DFT results

We ran DFT (PBEsol) on Heusler Co₂MnSi (Fm-3m) ([110]–[001] shear strain: +6.75%) and found that its mean nearest-neighbor separation is 2.324 Å, its distance from silicon to the closest atom in its first coordination shell is 2.318 Å and its largest Si–ligand distance in the first coordination shell is 2.499 Å.

When K₅Mn₃O₆ (I-42d) is calculated with PBE+U, the largest atomic spin magnetic moment is 4.430 μ_B.

When magnesium tin nitride (P3m1) is calculated with PET-OMat-S+D3(BJ) (machine-learned potential), the bulk modulus B_0 is 120 GPa.

We ran DFT (r2SCAN) on Sr2FeAlO5 (Ima2) and found that its largest atomic spin magnetic moment is 4.010 μ_B.

We ran DFT (r2SCAN) on Cs₆CuAgO₂ (P-6m2) ((0001) in-plane biaxial strain of -1.5%) and found that its a-axis length is 7.921 Å, its lattice parameter c is 7.200 Å, its density ρ is 4.249 g/cm³, its mean nearest-neighbor separation is 3.049 Å, its distance from oxygen to the closest atom in its first coordination shell is 2.821 Å and its largest O–ligand distance in the first coordination shell is 2.821 Å.

We ran PBE+U on GdVO3 (P21/c) and found that its cell volume per atom is 12 A^3/atom.

We ran hybrid DFT (HSE06) on a 2D form of Sn₃Ge₅S₄Se₄ (isotropic in-plane strain of +3%) (remark: doubtful) and found that its CBM depth below vacuum is 3.8 eV.

We ran DFT-LDA on BaCaF4 (P4/mmm) (+3% biaxial strain in the (001) plane) and found that its cell volume per atom is 16 A^3/atom.

When Cd₂SeTe (R3m) is calculated with DFT (PBE), the cell volume per atom is 33 A^3/atom.

We ran DFT (r2SCAN) on FeNiP₂Br₂ (Pm) (at p = 6 GPa) and found that its a-axis length is 5.240 Å, its cell parameter along the b axis is 3.362 Å, its lattice parameter c is 5.571 Å, its density ρ is 5.701 g/cm³ and its mean nearest-neighbor separation is 2.243 Å.

Experiment gives Cu (Fm-3m) a volume of 11.79 Å³/atom (293 K, diffraction). We ran PET-MAD-S 1.6 (machine-learned potential) on hcp copper (input structure in space group P-3m1) and found that its cell volume per atom is 11 A^3/atom.

When Ca₃Zr₂HfO₉ (P-3m1) is calculated with PW91, the m_h* (harmonic average over directions) is 1.415 m0.

When ZrHfO₄ (P-4m2) (at p = 9 GPa) is calculated with DFT (PBE) (remark: doubtful), the m_h* (harmonic average over directions) is 1.201 m0.

When Ta3VO10 (Pm) (-0.8% biaxial strain in the (001) plane) is calculated with DFT (PBEsol), the m_h* (harmonic average over directions) is 2.263 m0.

When CaTiO₂Se (P3m1) is calculated with MACE-MPA-0 (machine-learned potential), the formation energy from the elements is -2.5 eV atom⁻¹.

We ran rSCAN on NaMoS3 (Pm-3m) (at 1.5 GPa) and found that its density of states within about 0.2 eV of the Fermi energy is 0.499 states/eV per atom.

When HfTiW₄ (F-43m) ([001]–[110] shear strain: +4.5%) is calculated with DFT (PBE), the theoretical band gap is 0.0 eV.

We ran HSE06@PBE on Mo2S3Se (Pmm2) and found that its theoretical lowest direct bandgap is 1.711 eV.

When Ti₅SiN₈ (I-4) (+2% [100] uniaxial strain, lateral dimensions fixed) is calculated with DFT (PBE), the strain energy is 3.014 meV/atom and the tension-positive uniaxial stress is 4.088 GPa.

When HfZrGe2O8 (Pmmm) is calculated with HSEsol, the theoretical lowest direct bandgap is 2.504 eV.

We ran DFT (PBE) on FeMnPdNi (Pmmm) and found that its cell volume per atom is 13 A^3/atom.

When CsMn2O3 (R-3m) is calculated with PBE+U, the largest atomic spin magnetic moment is 4.610 μ_B.

We ran DFT-LDA on Al₂NP (R-3m) and found that its formation energy from the elements is -0.7 eV atom⁻¹.

In experiments on TaSe2 (P63/mmc), the volume is 21.75 Å³/atom (diffraction). We ran r²SCAN+rVV10 on 1T-tantalum diselenide and found that its cell volume per atom is 22 A^3/atom.